DFT results

LiAgF$_{4}$ (space group P2$_{1}$/c, monoclinic) was studied in DFT-PBEsol, where its unit-cell edge length a equals 5.377 Å, its b lattice parameter equals 7.388 Å, its lattice constant c equals 9.024 Å, its density ρ equals 3.946 g cm⁻³, its average nearest-neighbor distance ⟨d$_{NN}$⟩ equals 1.913 Å and its conventional unit-cell parameter β equals 116.4 deg.
Within DFT-PBE, Sr$_{3}$TiRu$_{2}$O$_{9}$ (space group Cmmm, orthorhombic) (+1.5% uniaxial strain along [100]) is found to have a unit-cell edge length a of 5.669 Å, a b lattice parameter of 16.68 Å, a lattice constant c of 3.950 Å, a density ρ of 5.842 g cm⁻³, an average nearest-neighbor distance ⟨d$_{NN}$⟩ of 2.131 Å and a smallest first-neighbour distance of ruthenium of 1.975 Å.
hexagonal Fe$_{3}$Sn (spins ferromagnetic) was studied in DFT-PBE, where its unit-cell edge length a equals 5.465 Å, its lattice constant c equals 4.306 Å, its density ρ equals 8.536 g cm⁻³ and its average nearest-neighbor distance ⟨d$_{NN}$⟩ equals 2.537 Å. Measurements on Fe3Sn (DO19, P63/mmc) find a = 5.46, c = 4.36 Å.
Within DFT-PBEsol, 4H-strontium manganese trioxide (space group P6$_{3}$/mmc, hexagonal) (remark: not the ground state) is found to have a unit-cell edge length a of 5.422 Å, a lattice constant c of 9.061 Å, a density ρ of 5.486 g cm⁻³, an average nearest-neighbor distance ⟨d$_{NN}$⟩ of 2.048 Å, a smallest first-neighbour distance of strontium of 2.711 Å and a longest center-to-vertex distance in the Sr coordination polyhedron of 2.828 Å. As measured, SrMnO3 (P63/mmc) has a = 5.443, c = 9.07 Å (4H hexagonal, powder, diffraction).
TiSnO$_{4}$ (space group Pnc2, orthorhombic) (-2.4% uniaxial strain along [010]) was studied in DFT-PBE, where its unit-cell edge length a equals 5.144 Å, its b lattice parameter equals 4.587 Å, its lattice constant c equals 5.813 Å, its density ρ equals 5.583 g cm⁻³, its average nearest-neighbor distance ⟨d$_{NN}$⟩ equals 1.925 Å and its smallest first-neighbour distance of oxygen equals 1.851 Å.
Within PBE+U, Li$_{2}$GdCu$_{9}$ (space group P4/mbm, tetragonal) is found to have a unit-cell edge length a of 8.339 Å and a lattice constant c of 4.939 Å.
Within DFT-PBEsol, ScTaN$_{2}$ (space group P6$_{3}$/mmc, hexagonal) is found to have a unit-cell edge length a of 3.044 Å, a lattice constant c of 10.51 Å, a density ρ of 10.00 g cm⁻³ and an average nearest-neighbor distance ⟨d$_{NN}$⟩ of 2.193 Å. In experiments on it, a = 3.053, c = 10.569 Å (ScMN2-type (inverse MAX phase), powder X-ray diffraction).
Li$_{2}$TaNbO$_{6}$ (space group R3, rhombohedral) (+2.4% biaxial strain in the (0001) plane) was studied in DFT (r2SCAN), where its unit-cell edge length a equals 5.256 Å, its lattice constant c equals 13.66 Å, its density ρ equals 5.849 g cm⁻³, its average nearest-neighbor distance ⟨d$_{NN}$⟩ equals 1.947 Å, its smallest first-neighbour distance of oxygen equals 1.900 Å and its longest center-to-vertex distance in the O coordination polyhedron equals 2.290 Å.
CaSrZr2O6 (space group P4/mmm) (at 5 GPa) was studied in DFT-PBEsol, where its unit-cell edge length a equals 4.078 Å, its lattice constant c equals 8.156 Å, its density ρ equals 4.972 g cm⁻³, its average nearest-neighbor distance ⟨d$_{NN}$⟩ equals 2.203 Å, its smallest first-neighbour distance of oxygen equals 2.023 Å and its longest center-to-vertex distance in the O coordination polyhedron equals 2.055 Å.
CsNi$_{2}$P$_{6}$O$_{18}$ (space group C2/m, monoclinic) was studied in PBE+U, where its unit-cell edge length a equals 12.85 Å, its b lattice parameter equals 12.91 Å, its lattice constant c equals 5.141 Å and its conventional unit-cell parameter β equals 111.1 deg.
CoCu (space group P6$_{3}$/mmc, hexagonal) (+0.5% biaxial strain in the (0001) plane) was studied in DFT-PBEsol, where its unit-cell edge length a equals 2.475 Å, its lattice constant c equals 8.312 Å, its density ρ equals 9.223 g cm⁻³, its average nearest-neighbor distance ⟨d$_{NN}$⟩ equals 2.475 Å, its smallest first-neighbour distance of copper equals 2.475 Å and its longest center-to-vertex distance in the Cu coordination polyhedron equals 2.522 Å.
Within DFT-PBEsol, SnGeSi2O8 (space group Cmm2) (-1.6% biaxial strain in the (100) plane) is found to have a unit-cell edge length a of 6.178 Å, a b lattice parameter of 6.175 Å, a lattice constant c of 5.681 Å, a density ρ of 5.753 g cm⁻³, an average nearest-neighbor distance ⟨d$_{NN}$⟩ of 1.805 Å and a smallest first-neighbour distance of tin of 1.990 Å.